Simulation summary

We ran PET-OMat-S (machine-learned potential) on orthorhombic Ca2Ag7 [Cmcm] and found that its formation energy is -0.2 eV per atom. In the lab, it shows a formation enthalpy of -169.2 kJ/mol (Yb2Ag7 type, orthorhombic, solution calorimetry).

We ran PBE+D3(BJ) on Pt6Se5STe6 [P31m] and found that its formation energy is -0.4 eV per atom.